Calculated properties

Task: estimate the hybrid DFT (HSE06) result for LiAgNaTaTe4 [P222, No. 16] (with the lattice vectors of LiAgCuTaTe4).
Answer: calculated E_g (direct) 1.532 eV

Q: What does DSH give for C7H4Cl2O [P2_1, No. 4] (at 2 gigapascals)?
A: The calculated E_g (direct) is 4.740 eV.

Q: What does DSH give for Na2FeC5N6H4O3 [Pnnm]?
A: The calculated E_g (direct) is 6.127 eV.
In the lab, it shows an optical gap of 2.5 eV (single crystal, along c, 100 K, polarized absorption).

Q: What does r2SCAN0 give for chalcopyrite AgAlSe2 (+1.6% uniaxial strain parallel to [110])?
A: The calculated E_g (direct) is 3.271 eV and the median optical excitation energy is 7.571 eV.
In experiments on unstrained AgAlSe2 (chalcopyrite, I-42d), the band gap is 2.55 eV.

Q: What does hybrid DFT (HSE06) give for Ca2VO4 [I-42d, No. 122] (AFM, alternating (001) planes)?
A: The calculated E_g (direct) is 2.884 eV, the maximum spin magnetic moment on a single atom is 0.920 Bohr magnetons and the median optical excitation energy is 10.25 eV.

Q: What does DFT-PBEsol give for Cu2HgGeS2Se2 [Fmm2, No. 42] (remark: doubtful: the gap is so narrow that the bands may be crossed or inverted)?
A: The calculated E_g (direct) is 0.076 eV.

Task: estimate the DFT-PBEsol result for Ca5B3O9F [Cm] (+4.5% shear strain between [100] and [010]).
Answer: calculated E_g (direct) 4.260 eV

Task: estimate the HISS result for Au2AlGaO4 [R-3m, No. 166].
Answer: calculated E_g (direct) 2.861 eV

Q: What does rev-vdW-DF2 give for SnSe [I4/mmm, No. 139] (with the lattice vectors of PbSe)?
A: The calculated E_g (direct) is 0.823 eV.
When unstrained SnSe (Pnma) is measured, the smallest direct gap is 1.3 eV.

Q: What does B1WC give for BaCrO4 [I4_1/a, No. 88] (at 2.5 gigapascals)?
A: The calculated E_g (direct) is 4.108 eV.
When BaCrO4 (Pnma) at ambient pressure is measured, the band gap is 2.63 eV (powder, UV-visible diffuse reflectance).

Q: What does DD-r2SCANH give for Bi2TeO6 [Cmce, No. 64] (-1% uniaxial strain parallel to [010])?
A: The calculated E_g (direct) is 3.181 eV.

Task: estimate the hybrid DFT (HSE06) result for Cd3Be2S3Te2 [I-4m2, No. 119].
Answer: calculated E_g (direct) 1.526 eV

Task: estimate the hybrid DFT (HSE06) result for beta-SnS [Cmcm, No. 63].
Answer: calculated E_g (direct) 1.223 eV
Measurements on SnS (α, orthorhombic) find a smallest direct gap of 1.3 eV.

Task: estimate the hybrid DFT (HSE06) result for KYbBr3 [Pm-3m, No. 221] (+0.75% equibiaxial strain in (111)) (remark: 4f levels left out).
Answer: calculated E_g (direct) 5.317 eV, orientationally averaged effective hole mass (harmonic average) 1.344 mₑ, total energy per atom referenced to zero strain 0.368 meV atom⁻¹ and average in-plane stress (tensile positive) 0.224 GPa

Task: estimate the DFT (r2SCAN) result for Mg3Sn2ZnO6 [P4mm] (at 1.5 GPa).
Answer: calculated E_g (direct) 2.183 eV

Q: What does hybrid DFT (HSE06) give for Mg3Hg2Se5 [I-4m2] (+1.5% biaxial strain in the (001) plane, other dimensions held)?
A: The calculated E_g (direct) is 1.378 eV, the total energy per atom referenced to zero strain is 4.298 meV atom⁻¹ and the average in-plane stress (tensile positive) is 1.528 GPa.